DFT results

| compound | space group | system | functional | remark | result | measured |
|---|---|---|---|---|---|---|
| ErBi2O4Br | P4/mmm | - | r2SCAN+rVV10 | - | formation enthalpy -2.25 eV per atom | - |
| hexagonal Cs3FeO3 | P63/m, hexagonal | - | r2SCAN+rVV10 | - | ρ 4.56 g/cc; cohesive energy of the solid 3.75 eV per atom | - |
| tetragonal BaGdCo2O5 | P4/mmm, tetragonal | - | r2SCAN | - | net spin moment 0.00 μ_B/atom | - |
| monoclinic Mn2RuBr7 | C2/m, monoclinic | - | r2SCAN+U+rVV10 | - | mean atomic volume 27.1 Å³ per atom | - |
| cubic Rb2HgPdF6 | Fm-3m, cubic | - | HSE06 | - | calculated bandgap 2.43 eV | - |
| rhombohedral CaEuNH | R-3m, rhombohedral | - | r2SCAN | - | calculated smallest valence-to-conduction band separation at the same k-point 0.32 eV | - |
| tetragonal ScFe2Si2 | I4/mmm, tetragonal | non-spin-polarized | r2SCAN | - | K0 166 GPa | - |
| orthorhombic ZrTaOsIr | Pmmm, orthorhombic | - | PBE | - | formation enthalpy -0.57 eV per atom | - |
| tetragonal CaLaMnO4 | I4mm, tetragonal | - | r2SCAN+U | the magnetic order is undecided | net spin moment 0.57 μ_B/atom | - |
| CsCuBr2 | I-42d | - | r2SCAN | - | mean atomic volume 32.3 Å³ per atom | - |
| tetragonal CoCl2 | I-42d, tetragonal | - | r2SCAN+rVV10 | - | mean atomic volume 23.6 Å³ per atom | CoCl2 (R-3m): volume = 21.09 Å³/atom (diffraction) |
| Tl2Mn3Se6 | C2/m | - | r2SCAN | - | ρ 6.38 g/cc; formation energy ΔEcp relative to the most competing phases 4 meV/atom; cohesive energy of the solid 3.31 eV per atom; DOS at the Fermi level 0.37 per eV per atom | - |
| tetragonal NaNiAs | P4/nmm, tetragonal | - | r2SCAN | - | net spin moment 0.00 μ_B/atom | - |
| RaNiO2 | Cmcm | - | r2SCAN+U | - | formation enthalpy -1.87 eV per atom | - |
| monoclinic Rb3LiPd2O4 | P2/m, monoclinic | - | r2SCAN | - | mean atomic volume 19.3 Å³ per atom | - |
| KSc(SO4)2 | R3 | - | r2SCAN | - | r2SCAN electronic dielectric constant 2.51 | - |
| tetragonal ThRhGe3 | I4mm, tetragonal | - | r2SCAN | - | ρ 9.46 g/cc; formation energy ΔEcp relative to the most competing phases 26 meV/atom; cohesive energy of the solid 5.29 eV per atom; DOS at the Fermi level 0.29 per eV per atom | - |
| Na2O | Pnma | - | HSE06 | - | calculated smallest valence-to-conduction band separation at the same k-point 3.49 eV | - |
| monoclinic CuCoF6 | C2, monoclinic | - | r2SCAN+U | - | net spin moment 0.75 μ_B/atom | - |
| triclinic PtI2 | P-1, triclinic | - | r2SCAN+rVV10 | - | mean atomic volume 32.9 Å³ per atom | - |
| orthorhombic KCuH2 | Fddd, orthorhombic | - | r2SCAN | - | mean atomic volume 15.8 Å³ per atom | - |
| Rb3LiBe4As4 | Cm | temperature: 300 | Boltzmann equation in PET-MAD, on a structure that the potential relaxed and DFT didn't | - | mean phonon thermal conductivity κph at room temperature from the Peierls-Boltzmann equation with a learned interatomic potential 1.32 W/m-K; MLIP-BTE lattice thermal conductivity κL in the best-conducting direction at room temperature 3.14 W/m-K; smallest eigenvalue of κ_lat (ML potential, phonon BTE, T = 300 K) 0.33 W/m-K; κL anisotropy (max/min) at room temperature from the phonon BTE with an ML potential 9.50; MLIP-BTE average κ_lat at room temperature with no isotope scattering 1.33 W/m-K; average phonon broadening relative to mode frequency at room temperature from the BTE with a machine-learning force field 4.1 % | - |
| tetragonal Cs4Au2O | I4/mmm, tetragonal | - | r2SCAN+rVV10 | - | ρ 5.45 g/cc; formation energy ΔEcp relative to the most competing phases 77 meV/atom; cohesive energy of the solid 2.58 eV per atom | - |
| orthorhombic Mn2SnSe2S2 | Cmmm, orthorhombic | - | r2SCAN | - | largest altermagnetic band splitting 0.32 eV; avg. altermagnetic splitting ΔE_avg 0.076 eV; stabilization energy of the best altermagnetic state over the best non-altermagnetic state 2.5 meV per magnetic atom | - |
| trigonal MgZn2P2 | P-3m1, trigonal | - | LAK | - | formation enthalpy -0.47 eV per atom | - |
| TiVC2 | P63/mmc | no spin | r2SCAN | - | K0 289 GPa | - |
| hexagonal CuSb | P63/mmc, hexagonal | - | r2SCAN+rVV10 | - | upper d-band edge (occupied states) -2.61 eV | - |
| tetragonal BaC4O4 | I4/mcm, tetragonal | - | PBE0 | - | formation enthalpy -1.23 eV per atom | - |
| monoclinic AcBi2NiReO9 | P21, monoclinic | - | r2SCAN+U | the magnetic order is undecided | site magnetic moment (max.) 1.64 μ_B; magnetic polarization J 0.12 T; ferromagnetic stabilization energy relative to the lowest competing magnetic order 0.0 meV per magnetic atom | - |
| hexagonal SrCuBi | P63/mmc, hexagonal | compare: mixture | PBEsol | - | volume calculated with the PBEsol functional 26.72 Å³ per atom; E_form at the PBEsol level -0.538 eV per atom | - |
| hexagonal Ta4C2N | P63/mmc, hexagonal | - | r2SCAN | - | net spin moment 0.00 μ_B/atom | - |
| rhombohedral Ca2Mn3Nb2O12 | R3, rhombohedral | - | r2SCAN | - | mean atomic volume 11.9 Å³ per atom | - |